Simulation summary

| formula | symmetry | system | experiment | theory | remark | result |
|---|---|---|---|---|---|---|
| Mg5CdTe6 | P31m | - | - | DFT (r2SCAN) | - | density 4.062 g/cm³; mean distance to the nearest neighbour 2.801 Å; lattice constant a 7.940 Å; lattice constant c 7.484 Å; mean distance from the Mg site to its 4 nearest neighbours 2.800 Å |
| trigonal Ba₃Sc₂ZrO₉ | P3̄m1, No. 164 | - | - | MS-PBEl | - | density of states within about 0.4 eV of the Fermi level 0.792 states/eV per atom |
| cubic TaRu₂Ti | Fm3̄m, No. 225 | - | - | DFT (r2SCAN) | - | density 11.83 g/cm³; mean distance to the nearest neighbour 2.699 Å; lattice constant a 6.232 Å; mean distance from the Ti site to its 8 nearest neighbours 2.699 Å |
| orthorhombic TlNbO₄ | Pnc2, No. 30 | - | - | r²SCAN+D3(BJ)-ATM | - | formation energy -2.03 eV/atom |
| cubic Rb₂NaIrO₆ | Fm3̄m, No. 225 | - | - | DFT (PBEsol) | - | Poisson's ratio (Hill average) 0.257; longitudinal speed of sound in a polycrystal 3.884 km/s; transverse speed of sound in a polycrystal 2.221 km/s; elastic Debye temperature 298.2 K |
| Zr3GeO8 | Pmmm | - | - | BEEF-vdW | - | formation energy -2.92 eV/atom |
| monoclinic Sn₃S₄Se₂ | Cm, No. 8 | - | - | HSE06+D3(BJ) | - | hole mass (harmonic mean over directions) 1.401 m_e |
| tetragonal YNbO₄ | I4₁/amd, No. 141 | sheared by +1.5% between the [100] and [001] axes | - | DFT (r2SCAN) | - | static dielectric constant 12.6 |
| hexagonal InYAl | P6₃/mmc, No. 194 | - | - | DFT (r2SCAN) | - | formation energy -0.54 eV/atom |
| orthorhombic SrCd₂O₃ | Cmmm, No. 65 | - | - | HSE12s | - | computed smallest direct gap 2.467 eV |
| NbPt | Pmma | +5.4% shear strain between [010] and [001] | - | PBEsol+SOC | - | density of states within about 0.2 eV of the Fermi level 0.880 states/eV per atom; mean Fermi velocity 3.800 10⁵ m/s |
| V2TiMoS8 | Pmm2 | - | - | rVV10 | without LO-TO splitting | highest zone-center phonon frequency 401 cm-1 |
| orthorhombic K₂PdO₂ | Cmc2₁, No. 36 | - | - | DD-RSH-CAM | - | computed band gap 5.31 eV |
| tetragonal GaAl₃N₄ | P4̄m2, No. 115 | (100) biaxial strain, ε = +1% | - | PET-OMat-S (machine-learned potential) | - | volume 11.1 Å³/atom |
| rhombohedral Pb₄ZnSSe₄ | R3m, No. 160 | - | - | SCAN+rVV10 | doubtful: it includes the strain energy of another functional's geometry | formation energy -0.42 eV/atom |
| cubic CaBrF | F4̄3m, No. 216 | - | - | RPA@r²SCAN | doubtful: the cell and its end members may not have kept one structure | energy of mixing from CaF2 and CaBr2 in the Fm-3m structure 337.7 meV/atom |
| TiSnO4 | I41md | - | - | PET-MAD-S 1.6 (machine-learned potential) | - | volume 11.3 Å³/atom |
| orthorhombic Zr₂Ru₃PtSi₃ | Amm2, No. 38 | - | - | WC | doubtful: it includes the strain energy of another functional's geometry | formation energy -0.83 eV/atom |
| orthorhombic GeSi₅C₂ | Pmm2, No. 25 | +1.2% uniaxial deformation along [100] | - | DFT (PBEsol) | - | volume 14.8 Å³/atom |
| Fe3CoNi2 | P4/mmm | - | - | PBEsol+DMFT | - | computed band gap 0.00 eV |
| rhombohedral RbAuF₆ | R3̄, No. 148 | - | - | BEEF-vdW | - | formation energy -1.62 eV/atom |
| YNi2Si2 | I4/mmm | -1% biaxial strain in the (110) plane | - | PET-OMAD-S (machine-learned potential) | without LO-TO splitting | highest zone-center phonon frequency 415 cm-1 |
| tetragonal V₂Al | I4/mmm, No. 139 | - | - | DFT (PBEsol) | - | lowest optical phonon at the zone centre (negative if imaginary) 271.0 cm⁻¹ |
| orthorhombic In₃AlNSb₃ | Amm2, No. 38 | sheared by +3% between the [010] and [001] axes | - | r²SCAN+D3(BJ) | - | computed band gap 0.00 eV |
| tetragonal In₄GaAl₃As₈ | I4̄m2, No. 119 | - | - | DFT (PBEsol) | - | formation energy -0.29 eV/atom |
| trigonal In₂AlNAs₂ | P3m1, No. 156 | - | - | N12 | - | density of states within about 0.2 eV of the Fermi level 0.102 states/eV per atom |
| rhombohedral Ca₂Co₃Au | R3̄m, No. 166 | - | - | vdW-DF-C09 | - | density of states within about 0.2 eV of the Fermi level 0.849 states/eV per atom; spin polarisation near the Fermi level -52.20 %; largest spin moment on one atom 1.277 μB |
| cubic Na3Sb | Fm-3m | +0.5% uniaxial strain along [001] | unstrained Na3Sb (P63/mmc): volume = 29.48 Å³/atom (diffraction) | DFT (r2SCAN) | - | volume 25.8 Å³/atom |
| tetragonal YLu₅Al₂O₂ | I4/mmm, No. 139 | - | - | DFT (r2SCAN) | - | density 8.947 g/cm³; mean distance to the nearest neighbour 2.480 Å; lattice constant a 6.462 Å; lattice constant c 9.330 Å; mean distance from Y to its 2 nearest neighbours 2.403 Å; mean distance from Lu to its 2 nearest neighbours 2.281 Å |
| monoclinic CaAuO₂ | C2/m, No. 12 | - | - | WC | - | mean electron effective mass 0.37 m_e |
| trigonal Sn₃Pb₂Si₃ | P3m1, No. 156 | - | - | PET-OMat-S (machine-learned potential) | - | elastic constant C44 20.98 GPa; Poisson's ratio (Hill average) 0.258; longitudinal speed of sound in a polycrystal 3.633 km/s; transverse speed of sound in a polycrystal 2.076 km/s; elastic Debye temperature 217.2 K |
| Ta2NbC3 | Amm2 | - | - | DFT (PBEsol) | - | volume 11.3 Å³/atom |